Relaxed structures from a DFT study of Al on Ca's site in CaF2 (Fm-3m)

They can include metastable forms and reference structures, such as a clean host or a free molecule. Learned potentials proposed many of the starting structures, and made any amorphous part.

A periodic cell (AlCa19F40, atomic moments summing to 0.5 μB), relaxed in r2SCAN with forces of up to 0.11 eV/Å left:
60
Lattice="-2.7192 5.4383 8.1575 8.1575 5.4383 2.7192 -8.1575 5.4383 -2.7192" pbc="T T T"
F -6.61 6.981 -1.161
Ca -5.454 5.445 0.005
Ca -2.76 8.107 -0.005
Ca -2.705 2.732 0.052
F -1.235 9.671 1.093
F 1.363 4.135 1.336
F -1.355 6.887 1.343
F -4.071 4.072 1.389
F 4.105 4.073 1.369
F -1.349 4.174 1.376
F -6.8 6.807 1.445
F -4.079 6.794 1.396
F 1.382 6.775 1.365
F -4.015 9.5 1.37
F 1.47 9.417 1.467
Ca 0.026 2.725 2.718
Ca -2.717 5.446 2.737
Ca 2.729 5.429 2.718
Ca -5.445 8.166 2.738
Ca 0.04 8.175 2.708
Ca -2.706 10.909 2.699
F -1.36 6.795 4.019
F -1.37 9.509 3.986
F -1.347 4.073 4.14
F 1.396 4.101 4.089
F -4.086 6.809 4.145
F 1.344 6.81 4.078
F 4.028 6.786 4.076
F -6.881 9.51 4.081
F -4.092 9.527 4.078
F 1.351 9.527 4.13
F -4.054 12.237 4.066
F -1.348 12.214 4.125
F 6.674 6.951 4.216
F -9.778 9.674 4.204
Ca 0 5.477 5.441
Ca -2.676 8.17 5.423
Ca 2.711 8.158 5.446
Ca -5.429 10.855 5.44
Ca -2.707 13.559 5.403
Ca 0.005 10.889 5.452
F -1.234 6.943 6.653
F 1.417 6.778 6.806
F -4.059 9.426 6.803
F -6.742 9.518 6.815
F 1.355 9.512 6.816
F 4.08 9.52 6.83
F -1.373 9.601 6.767
F -6.734 12.211 6.793
F -4.057 12.222 6.779
F 1.36 12.239 6.838
F -1.342 12.335 6.818
F -3.948 6.52 6.926
Ca 2.682 10.867 8.134
Ca -0.018 8.137 8.165
Ca -2.708 10.899 8.157
Ca 0.012 13.614 8.213
F 4.107 9.518 9.547
F 1.424 12.244 9.53
Al 5.19 10.625 10.619

A periodic cell (AlCa19F40, atomic moments summing to 0.5 μB), relaxed in r2SCAN with forces of up to 0.18 eV/Å left:
60
Lattice="-2.7192 5.4383 8.1575 8.1575 5.4383 2.7192 -8.1575 5.4383 -2.7192" pbc="T T T"
F -6.66 6.919 -1.245
Ca -2.75 2.765 0
Ca -5.453 5.437 0.004
Ca -2.715 8.14 0.047
F -1.362 4.022 1.346
F 1.357 6.758 1.33
F -4.137 9.534 1.345
F -4.082 4.084 1.391
F 1.376 4.113 1.351
F -1.353 6.713 1.369
F -6.816 6.79 1.405
F -4.077 6.807 1.385
F -1.492 9.364 1.486
F 1.536 9.354 1.543
Ca 0.022 2.696 2.686
Ca -2.721 5.438 2.733
Ca 2.718 5.451 2.709
Ca -5.454 8.162 2.716
Ca 0.019 8.164 2.709
Ca -2.705 10.866 2.678
F 6.876 6.698 3.863
F -1.367 4.084 4.039
F -9.476 9.456 3.993
F -1.373 12.248 4.002
F 1.335 4.068 4.066
F -4.084 6.805 4.107
F -1.356 6.813 4.129
F 1.38 6.781 4.081
F 4.11 6.822 4.078
F -6.775 9.538 4.073
F -4.069 9.528 4.054
F -1.357 9.549 4.11
F -4.098 12.236 4.072
F 1.351 9.512 4.156
Ca -0.004 5.409 5.427
Ca -2.718 8.209 5.391
Ca -5.432 10.9 5.43
Ca -0.002 10.872 5.448
Ca -2.686 13.586 5.415
Ca 2.703 8.154 5.452
F -4.041 6.783 6.826
F 1.27 6.808 6.795
F -1.349 9.43 6.804
F -6.737 9.54 6.787
F -4.063 9.531 6.773
F 1.357 9.526 6.829
F -6.739 12.235 6.803
F -1.369 12.189 6.764
F -4.057 12.33 6.797
F 1.347 12.253 6.809
F -1.617 6.637 6.892
F 4.065 9.515 6.857
Al -2.931 5.652 7.834
Ca -2.712 10.863 8.148
Ca 2.671 10.901 8.121
Ca 0.013 8.156 8.203
Ca -0.025 13.626 8.162
F 1.429 9.515 9.521
F 1.383 12.248 9.521
F 4.223 9.791 9.618
